Simulation summary

| Formula | Symmetry | Theory | Volume [Å³ per atom] | measured |
|---|---|---|---|---|
| orthorhombic NiSi | Pnma | PBEsol | 11.8 | volume = 12.09 Å³/atom (diffraction) |
| Pb3 S1 Se2 | Immm | PBEsol | 27.4 | - |
| Ni2GeSi | P21/m | PBE | 13.0 | - |
| Cl6 Cs1 Sn1 Tl1 | F-43m | LDA | 25.4 | - |
| ordered Mg0.5Zn0.5O | C2/m | r²SCAN+D3(BJ) | 9.4 | - |
| Al1 In2 Sb3 | P3m1 | PBEsol | 32.8 | - |
| ordered Si0.75Ge0.25 | P-4m2 | PBEsol | 20.8 | - |
| Sn3Si2Ge3 | Cm | PBE | 27.4 | - |